When Pd5Ag2ZnSn2 in C2/m is calculated with r2SCAN, the bulk modulus is 144 GPa.
We ran r2SCAN on B2 MgRh and found that its bulk modulus is 129 GPa.
We ran r2SCAN on SrLaRu4As4 in P4/mmm and found that its bulk modulus is 91 GPa.
When Cu2Cl3 in Imm2 is calculated with r2SCAN+rVV10, the bulk modulus is 24 GPa.
When CsNbMo2S6 in Pmm2 is calculated with r2SCAN+rVV10, the bulk modulus is 39 GPa.
We ran PBE on gamma-titanium monohydride in P42/mmc and found that its bulk modulus is 128 GPa.
When Rh2VGa in Fm-3m is calculated with r2SCAN, the bulk modulus is 211 GPa.
We ran PBE on lithium indate in I41/amd and found that its bulk modulus is 91 GPa.
We ran r2SCAN+rVV10 on ordered EuI1.25Br0.75 in Pm and found that its bulk modulus is 33 GPa.
When TbNiGe3 in Cmmm is calculated with r2SCAN, the bulk modulus is 108 GPa.
We ran r2SCAN+U on NiCr2GeO6 in R3 and found that its bulk modulus is 227 GPa.
When ordered K0.5Na0.5CuO2 in P21/m is calculated with r2SCAN+rVV10, the bulk modulus is 47 GPa.
When Cr2Ru2C in P-3m1 is calculated with r2SCAN, the bulk modulus is 235 GPa.
We ran r2SCAN+U on TiVO4 in Pmc21 and found that its bulk modulus is 89 GPa.
We ran r2SCAN+rVV10 on Eu3AsCl3 in Pm-3m and found that its bulk modulus is 38 GPa.
We ran r2SCAN on RbPbLu4Te4 in P-3m1 and found that its bulk modulus is 45 GPa.
When TiTaC2 in R-3m is calculated with r2SCAN, the bulk modulus is 298 GPa.
We ran PBE on MnSiB in Cmcm and found that its bulk modulus is 207 GPa.
When KScS2 in R-3m is calculated with r2SCAN+rVV10, the bulk modulus is 56 GPa.
When Y2RuTe2 in I-42d is calculated with r2SCAN+rVV10, the bulk modulus is 83 GPa.
We ran PBE on BeB6 in C2/m and found that its bulk modulus is 215 GPa.
We ran r2SCAN on LuPtSn in P-62m and found that its bulk modulus is 126 GPa.
We ran r2SCAN+rVV10 on InTe in Fm-3m and found that its bulk modulus is 50 GPa. As measured, it has a bulk modulus of 69.7 GPa (6-coordinate).
When NbAs in I41md is calculated with PBE, the bulk modulus is 162 GPa. Measurements on it find a bulk modulus of 180 GPa (tetragonal, high-pressure XRD).
We ran r2SCAN+rVV10 on ordered NiSe1.5S0.5 in R-3 (nonmagnetic calculation) and found that its bulk modulus is 103 GPa.
We ran r2SCAN on Mo2Al3Si in C2 and found that its bulk modulus is 172 GPa.
When NaPbLaO4 in Pmc21 is calculated with r2SCAN, the bulk modulus is 95 GPa.
We ran r2SCAN on Sr2Bi in I4/mmm and found that its bulk modulus is 27 GPa.
When KLi2WO3F3 in P3 is calculated with r2SCAN+rVV10, the bulk modulus is 39 GPa.
When Sr2Pd2Al in Fdd2 is calculated with r2SCAN, the bulk modulus is 54 GPa.
We ran r2SCAN on GdRh3B2 in P6/mmm and found that its bulk modulus is 218 GPa.
When Ni2Be5N2 in Immm is calculated with PBE, the bulk modulus is 154 GPa.